Simulation summary

Formula; Symmetry; System; Functional; Remark; Result; observed
AgCu₂Al (110); P4mm; 6.5 Å thick film; r²SCAN+D3(BJ)+SOC; doubtful: the k-mesh, or the interpolation on it, may be too coarse; density of states within about 0.2 eV of the Fermi level 0.303 states/eV per atom; -
NiAs-type AlAs; -; Pb_Al, 1-in-18 replacement; SCAN+rVV10; -; density of states within about 0.4 eV of the Fermi level 0.204 states/eV per atom; -
Fe₃Ga; Cmcm; -; PET-OMat-S (machine-learned potential); -; volume 12.2 Å³ per atom; Fe3Ga (Pm-3m): volume 12.45 Å³/atom (diffraction)
Sr₃InO; Pm3̄m; -; DFT-r2SCAN; -; "lattice constant a 5.205 Å; density 4.635 g/cm³; mean distance to the nearest neighbour 2.818 Å; mean distance from In to its 12 nearest neighbours 3.681 Å"; -